Calculated properties

According to DD-PBE0, neutral antisite Hf on the Pb sublattice (Hf_Pb) (site 1 of 2) in rhombohedral Pb2HfSnO6 in R3, #146 (30-atom host supercell) has a computed max. energy gap near EF of 3.138 eV and a computed HOMO-LUMO gap of 3.138 eV.
According to HSE06+D3(BJ), monoclinic AgAuS in P21/m, #11 has a computed max. energy gap near EF of 0.877 eV and a computed HOMO-LUMO gap of 0.877 eV.
According to rVV10, a neutral Sb vacancy (site 3 of 4) in Bi2Sb4S2Te7 in P3m1 (45-atom cell) has a computed max. energy gap near EF of 0.298 eV and a computed HOMO-LUMO gap of 0.000 eV.
According to DD-PBE0, Mg2CdHgTe4 in P3m1 has a computed max. energy gap near EF of 1.335 eV and a computed HOMO-LUMO gap of 1.335 eV.
According to DFT-HSE06, substitutional Cu on the Si site (Cu_Si) in cubic perovskite strontium metasilicate (substituted fraction x = 1/8) (remark: doubtful: the moment doesn't fit the electron count, so bands are partly filled on this k-mesh) has a computed max. energy gap near EF of 3.994 eV, a computed HOMO-LUMO gap of 0.000 eV, a total magnetization of the cell of 2.5 Bohr magnetons and a maximum site-projected spin moment of 1.089 Bohr magnetons.
As measured, undoped Nb2O5 (amorphous) has a band gap of 3.4 eV. At the r²SCANh level, substitutional Al on the Nb site (Al_Nb) in B-niobium(V) oxide (substituted fraction x = 1/8) shows a computed max. energy gap near EF of 2.205 eV, a computed HOMO-LUMO gap of 2.205 eV, a total magnetization of the cell of 2 Bohr magnetons and a maximum site-projected spin moment of 0.828 Bohr magnetons.
According to evGW0@r²SCAN, MgZn2SSe2 in Cm has a computed max. energy gap near EF of 3.411 eV and a computed HOMO-LUMO gap of 3.411 eV.
According to DFT-HSE06, neutral antisite Cd on the Ga sublattice (Cd_Ga) in trigonal CdGa2SiO6 in P-3m1, #164 (40-atom host supercell) (remark: doubtful: a hybrid seldom loses a moment, so this one has probably kept a false state from its start) has a computed max. energy gap near EF of 2.068 eV, a computed HOMO-LUMO gap of 0.000 eV, a total magnetization of the cell of 0.000 Bohr magnetons and a maximum site-projected spin moment of 0.195 Bohr magnetons.
According to HSE06+D3(BJ), substitutional I on the Te site (I_Te) in orthorhombic ordered ZnSe0.75Te0.25 in Pmm2, #25 (substituted fraction x = 1/4) has a computed max. energy gap near EF of 1.886 eV and a computed HOMO-LUMO gap of 0.000 eV.
At the DFT (LDA) level, rhombohedral Zn3Ga2Se6 in R3, #146 shows a computed max. energy gap near EF of 1.033 eV and a computed HOMO-LUMO gap of 1.033 eV.
According to DFT-HSE06, substitutional Pb on the Ga site (Pb_Ga) in trigonal Sr3Ga3Ge2TaO14 in P321, #150 (substituted fraction x = 1/6) has a computed max. energy gap near EF of 2.217 eV, a computed HOMO-LUMO gap of 1.101 eV, a total magnetization of the cell of 1 Bohr magnetons and a maximum site-projected spin moment of 0.189 Bohr magnetons.
According to DFT-r2SCAN, a neutral missing Mg atom (v_Mg) in tetragonal ordered Mg0.5Hg0.5Se in I-42d, #122 (32-atom host supercell) has a computed max. energy gap near EF of 1.220 eV and a computed HOMO-LUMO gap of 0.000 eV.
According to DFT (LDA), rhombohedral Cd4ZnSSe4 in R3m, #160 has a computed max. energy gap near EF of 0.332 eV and a computed HOMO-LUMO gap of 0.332 eV.
Experiment gives undoped ScCuO2 (3-layer polytype, R-3m) an optical gap of 3.88 eV (powder, UV-vis absorption spectra). At the DFT-HSE06 level, substitutional As on the O site (As_O) in rhombohedral ScCuO2 (7.14% As-doped) shows a computed max. energy gap near EF of 1.632 eV, a computed HOMO-LUMO gap of 0.775 eV, a total magnetization of the cell of 1 Bohr magnetons and a maximum site-projected spin moment of 0.355 Bohr magnetons.
According to DFT-HSE06, P substituting for N (next to 3 Mg, 1 Ti and 2 Zr) in Mg2ZrTiN4 in P2/m (1 in 16) has a computed max. energy gap near EF of 1.505 eV and a computed HOMO-LUMO gap of 1.505 eV.
In experiments on undoped CuInTe2 (chalcopyrite, I-42d), the band gap is 0.98 eV. According to DFT-HSE06, substitutional Ni on the Cu site (Ni_Cu) in chalcopyrite copper indium telluride (substituted fraction x = 1/10) has a computed max. energy gap near EF of 0.978 eV, a computed HOMO-LUMO gap of 0.978 eV, a total magnetization of the cell of 1 Bohr magnetons and a maximum site-projected spin moment of 0.952 Bohr magnetons.
At the DFT-PBEsol level, substitutional Ga on the In site (Ga_In) (site 2 of 6) in rhombohedral In6AlP7 in R3m, #160 (substituted fraction x = 1/18) (remark: doubtful: it relaxed to a cell whose proportions differ from the given one's by over 8%) shows a computed max. energy gap near EF of 0.813 eV and a computed HOMO-LUMO gap of 0.813 eV.
Measurements on undoped CaSiN2 (orthorhombic, Pbca) find an optical gap of 4.16 eV (powder, diffuse reflection spectrum). At the RS-DDH level, substitutional C on the N site (C_N) (site 1 of 2) in orthorhombic calcium silicon nitride in Pna21, #33 (substituted fraction x = 1/16) shows a computed max. energy gap near EF of 2.642 eV, a computed HOMO-LUMO gap of 2.305 eV, a total magnetization of the cell of 1 Bohr magnetons and a maximum site-projected spin moment of 0.419 Bohr magnetons.
At the DFT-PBEsol level, Ga substituting for Mg (site 1 of 2) in MgCdTe2 in R3m (1 in 8) (remark: doubtful: the moment doesn't fit the electron count, so bands are partly filled on this k-mesh) shows a computed max. energy gap near EF of 0.529 eV and a computed HOMO-LUMO gap of 0.000 eV.
Measurements on Bi2CuO4 (P4/ncc) find a band gap of 1.8 eV (p-type). At the DFT-PBEsol level, Bi2CuO4 in P4/ncc (remark: not the ground state; doubtful: the moment doesn't fit the electron count, so bands are partly filled on this k-mesh) shows a computed max. energy gap near EF of 0.506 eV and a computed HOMO-LUMO gap of 0.000 eV.
According to r²SCAN+rVV10, substitutional Ge on the Ga site (Ge_Ga) (site 6 of 7) in monoclinic InGa7P5As3 in Cm, #8 (7.14% Ge-doped) (remark: doubtful) has a computed max. energy gap near EF of 0.723 eV.
At the DFT-HSE06 level, a neutral missing O atom (v_O) in tetragonal ordered Mg0.5Cd0.5O in I-42d, #122 (32-atom host supercell) shows a computed max. energy gap near EF of 1.689 eV and a computed HOMO-LUMO gap of 1.689 eV.
At the TPSSh level, substitutional Sb on the Bi site (Sb_Bi) in monoclinic MnBiSe2I in C2/m, #12 (substituted fraction x = 1/6) (remark: not the ground state) shows a computed max. energy gap near EF of 1.737 eV, a computed HOMO-LUMO gap of 1.737 eV, a total magnetization of the cell of 30 Bohr magnetons and a maximum site-projected spin moment of 4.513 Bohr magnetons.
In the lab, undoped CuGaO2 (R-3m) shows a band gap of 2.55 eV (powder, optical absorption). According to DFT-HSE06, substitutional Ag on the Cu site (Ag_Cu) in 3R-copper gallium oxide (14.3% Ag-doped) has a computed max. energy gap near EF of 2.370 eV and a computed HOMO-LUMO gap of 2.370 eV.